Calculated properties

PET-OMAD-S (machine-learned potential) predicts that SnInTi₄C₂ (P-6m2) has an average volume per atom of 14.6 Å3/atom.
SevenNet-0 (machine-learned potential) gives Cd₃GeO₄ (P1) an average volume per atom of 17.3 Å3/atom.
DFT (r2SCAN) predicts that ordered YTa₀.₅Nb₀.₅N₂O (Pm) has an average volume per atom of 13.0 Å3/atom.
DFT (r2SCAN) gives Y₂Sr₂O₂S₃ (C2/m) an average volume per atom of 22.5 Å3/atom.
DFT (PBEsol) gives PdFe₅Cr (R3m) an average volume per atom of 11.3 Å3/atom.
r²SCAN+rVV10 gives Al₃Cu₂Ru (P-3m1) an average volume per atom of 12.9 Å3/atom.
rVV10 predicts that C₄H₂N₁₀O₇ (Pc) (at 6 GPa) has an average volume per atom of 9.1 Å3/atom. In experiments on C4H2N10O7 (Pc) at ambient pressure, the volume is 10.80 Å³/atom (173 K, diffraction).
hybrid DFT (HSE06) gives K₄Cd₄As₂BiSb (I4mm) (-1.2% biaxial strain in the (110) plane) an average volume per atom of 30.0 Å3/atom.